Calculated properties

As measured, GaN (P63mc) has a formation enthalpy of -130 kJ/mol, or -0.67 eV per atom (a quantity whose measured values have been debated). When GaN is calculated with PET-OMAD-S (machine-learned potential), the formation energy from the elements is -0.61 eV per atom. When Ga3N2As in Imm2, no. 44 is calculated with LDA (remark: doubtful: it includes the strain energy of another functional's geometry), the formation energy from the elements is -0.52 eV per atom. We ran rev-vdW-DF2 on an isolated sheet of ScGeSbTe4 in R3m, no. 160 (1-layer slab) and found that its formation energy from the elements is -0.26 eV per atom. When NbAs2 in C2/m is calculated with GGA-PBEsol (remark: doubtful: it includes the strain energy of another functional's geometry), the formation energy from the elements is -0.57 eV per atom. Experiment gives NiAl (Pm-3m) a formation enthalpy of -133 kJ/mol (give or take 0.018, at room temperature, by solution calorimetry). When B2 NiAl in Pm-3m, no. 221 is calculated with optB86b-vdW (remark: doubtful: it includes the strain energy of another functional's geometry), the formation energy from the elements is -0.67 eV per atom. When RbCuBr3 in Pbcn is calculated with LDA (remark: not the ground state; doubtful: it includes the strain energy of another functional's geometry), the formation energy from the elements is -1.18 eV per atom. When a sheet of MnFeTe2 in P-4m2 (1 layer) is calculated with rev-vdW-DF2, the formation energy from the elements is 0.04 eV per atom. We ran LDA on SnSi4CGe4 in Imm2 (remark: doubtful: it includes the strain energy of another functional's geometry) and found that its formation energy from the elements is 0.28 eV per atom. We ran revPBE on BaPbTi2O6 in Imm2 and found that its formation energy from the elements is -2.68 eV per atom. When Li5Al4 in P-3m1, no. 164 is calculated with GGA-PBEsol, the formation energy from the elements is -0.18 eV per atom. We ran PET-OMAD-S (machine-learned potential) on Cu4BiSb3S8 in Pm, no. 6 and found that its formation energy from the elements is -0.30 eV per atom. When Sc2In in P63/mmc, no. 194 is calculated with MACE-MPA-0 (machine-learned potential), the formation energy from the elements is -0.38 eV per atom.